Simulation summary

CrCoNi2 (space group No. 123) by MACE-MPA-0 (machine-learned potential) → GH 131.2 GPa, Young's modulus (Voigt–Reuss–Hill average) 326.4 GPa, elastic stiffness c11 327.4 GPa, elastic stiffness c12 145.2 GPa, elastic stiffness c13 145.3 GPa, elastic stiffness c33 388.8 GPa
CuZn2Ga (space group No. 194) by PET-OMat-S (machine-learned potential) → GH 22.47 GPa, Young's modulus (Voigt–Reuss–Hill average) 61.50 GPa, elastic stiffness c11 115.8 GPa, elastic stiffness c12 80.79 GPa, elastic stiffness c13 39.14 GPa, elastic stiffness c33 151.5 GPa
MgZn4Se3Te2 (space group No. 160) by PET-MAD-S 1.6 (machine-learned potential) → GH 24.28 GPa, Young's modulus (Voigt–Reuss–Hill average) 62.92 GPa, elastic stiffness c11 89.11 GPa, elastic stiffness c12 33.89 GPa, elastic stiffness c13 29.44 GPa, elastic stiffness c33 98.14 GPa
Sr2Mg2ZnAg3Si4 (space group No. 8) by PET-MAD-S 1.6 (machine-learned potential) → GH 31.08 GPa, Young's modulus (Voigt–Reuss–Hill average) 79.61 GPa, frequency of the highest optical mode at Γ in the computed cell 295.0 cm⁻¹, SrMgAg2Si2–SrMgZn2Si2 mixing energy (P-3m1 endmembers as reference) -2.688 meV per atom, VRH Poisson's ratio 0.281, speed of sound (longitudinal, polycrystalline) 4.588 km s⁻¹
SnTl2Se2O8 (space group No. 166) by SevenNet-l3i5 (machine-learned potential) → GH 2.85 GPa, Young's modulus (Voigt–Reuss–Hill average) 8.11 GPa, elastic stiffness c11 36.22 GPa, elastic stiffness c12 31.99 GPa, elastic stiffness c13 8.21 GPa, elastic stiffness c33 16.59 GPa
Ca2ZnO3 (space group No. 62) by rigid-ion Morse (force field) → GH 54.66 GPa, Young's modulus (Voigt–Reuss–Hill average) 141.4 GPa, VRH Poisson's ratio 0.293, speed of sound (longitudinal, polycrystalline) 6.592 km s⁻¹, transverse elastic wave velocity in the polycrystal 3.565 km s⁻¹, ΘD (elastic) 511.0 K
ferroelectric LiNbO3 (space group R3c) by PBEsol → GH 67.20 GPa, Young's modulus (Voigt–Reuss–Hill average) 169.0 GPa, elastic stiffness c11 202.4 GPa, elastic stiffness c12 61.28 GPa, elastic stiffness c13 71.54 GPa, elastic stiffness c33 237.2 GPa [observed: shear modulus 66.2 GPa (trigonal, single crystal, 293 K, Hill average of single-crystal constants, adiabatic, resonance), Young's modulus 170 GPa, C11 201.8 GPa (single crystal, congruent composition), C12 54.9 GPa (at constant electric field, at about 296 K, from ultrasonic velocities, on a single crystal of nearly congruent composition), C13 75 GPa (single crystal, constant field), C33 242 GPa (single crystal, 298 K)]
ZnRu2B2 (space group No. 127) by MACE-MPA-0 (machine-learned potential) (remark: doubtful: the cell is unstable against strain in DFT) → GH 106.9 GPa, Young's modulus (Voigt–Reuss–Hill average) 286.7 GPa, elastic stiffness c11 387.1 GPa, elastic stiffness c12 233.1 GPa, elastic stiffness c13 244.2 GPa, elastic stiffness c33 524.1 GPa
Sr2SCl2 (space group P-3m1) by PET-OMat-S+D3(BJ) (machine-learned potential) → GH 13.17 GPa, Young's modulus (Voigt–Reuss–Hill average) 33.69 GPa, elastic stiffness c11 60.82 GPa, elastic stiffness c12 24.86 GPa, elastic stiffness c13 23.70 GPa, elastic stiffness c33 19.98 GPa
PdIn2 (space group No. 225) by SevenNet-l3i5 (machine-learned potential) → GH 15.04 GPa, Young's modulus (Voigt–Reuss–Hill average) 42.29 GPa, elastic stiffness c11 93.61 GPa, elastic stiffness c12 65.48 GPa, elastic stiffness c44 15.73 GPa, VRH Poisson's ratio 0.406
TaV2CN2 (space group No. 8) by PET-OMat-S (machine-learned potential) → GH 213.1 GPa, Young's modulus (Voigt–Reuss–Hill average) 521.4 GPa, VRH Poisson's ratio 0.223, speed of sound (longitudinal, polycrystalline) 8.040 km s⁻¹, transverse elastic wave velocity in the polycrystal 4.798 km s⁻¹, ΘD (elastic) 742.6 K
In5P4Sb (space group No. 160) by PBEsol → GH 27.25 GPa, Young's modulus (Voigt–Reuss–Hill average) 70.97 GPa, elastic stiffness c11 100.8 GPa, elastic stiffness c12 42.47 GPa, elastic stiffness c13 34.82 GPa, elastic stiffness c33 111.8 GPa
Zr2AgGa (space group Fm-3m) by PBEsol → GH 26.66 GPa, Young's modulus (Voigt–Reuss–Hill average) 74.64 GPa, elastic stiffness c11 132.7 GPa, elastic stiffness c12 120.0 GPa, elastic stiffness c44 61.83 GPa, VRH Poisson's ratio 0.400
Al4PAs2Sb (space group No. 111) by PET-OMAD-S (machine-learned potential) → GH 34.89 GPa, Young's modulus (Voigt–Reuss–Hill average) 88.95 GPa, elastic stiffness c11 96.97 GPa, elastic stiffness c12 49.44 GPa, elastic stiffness c13 50.35 GPa, elastic stiffness c33 98.01 GPa
InAsS4 (space group No. 82) by PBEsol → GH 10.36 GPa, Young's modulus (Voigt–Reuss–Hill average) 26.02 GPa, elastic stiffness c11 29.40 GPa, elastic stiffness c12 4.40 GPa, elastic stiffness c13 17.67 GPa
MgHgSiGeP4 (space group I-4) by PET-MAD-S 1.6+D3(BJ) (machine-learned potential) → GH 36.40 GPa, Young's modulus (Voigt–Reuss–Hill average) 94.03 GPa, elastic stiffness c11 111.5 GPa, elastic stiffness c12 60.37 GPa, elastic stiffness c13 59.32 GPa, elastic stiffness c33 97.33 GPa